{"compound": "AlB2N3", "space_group": "Cm, No. 8", "system": "at 2.5 GPa", "method": "DFT-HSE06", "computed band gap [eV]": 3.99}
{"compound": "Pd6MgY", "space_group": "P4/mmm, No. 123", "method": "PET-MAD-S 1.6 (machine-learned potential)", "volume [Å³ per atom]": 16.2}
{"compound": "Zn5HgCdS7", "space_group": "R3m, No. 160", "method": "DFT-r2SCAN", "formation energy [eV per atom]": -0.83}
{"compound": "Sc2YLi3S3Te3", "space_group": "P31m, No. 157", "system": "+0.8% biaxial strain in the (10-10) plane", "method": "DFT-HSE06", "lattice constant c [Å]": 6.945, "density [g/cm³]": 3.766, "mean distance to the nearest neighbour [Å]": 2.543, "shortest distance from S to its first shell of neighbours [Å]": 2.399, "longest distance from S to its first shell of neighbours [Å]": 2.735, "strain normal to the (10-10) plane [%]": -0.468}
{"compound": "Fe2La2Si2C", "space_group": "C2/m, No. 12", "method": "DFT (LDA)", "remark": "doubtful: it includes the strain energy of another functional's geometry", "formation energy [eV per atom]": -0.66}
{"compound": "YTaAl", "space_group": "P4/nmm", "method": "MACE-MPA-0 (machine-learned potential)", "volume [Å³ per atom]": 22.4}
{"compound": "InScO2", "space_group": "P6_3/mmc, No. 194", "method": "vdW-DF-cx", "volume [Å³ per atom]": 13.9}
{"compound": "cubic spinel zinc silicate", "method": "DFT-PBEsol", "static dielectric constant": 12.2, "measured": "Zn2SiO4 (R-3): static permittivity 6.6 (polycrystal, millimetre-wave dielectric measurement)"}
{"compound": "Zn2SnTe4", "space_group": "I-4", "method": "DFT-r2SCAN", "remark": "doubtful", "mean electronic relative permittivity": 9.609, "long-wavelength refractive index (mean over directions)": 3.100}
{"compound": "HfSiO4", "space_group": "I41/amd", "method": "RS-DDH", "computed smallest direct gap [eV]": 8.506}
{"compound": "ordered Cs0.25Rb0.75HSe", "space_group": "P1, No. 1", "method": "DFT-PBEsol", "hole mass (harmonic mean over directions) [m_e]": 0.815, "highest zone-centre vibration of the computed cell [cm⁻¹]": 2280, "energy of mixing from CsHSe and RbHSe in the P-1 structure [meV/atom]": 3.519}
{"compound": "CaFe2S4", "space_group": "I4/m", "method": "DFT-HSE06", "formation energy [eV per atom]": -1.02}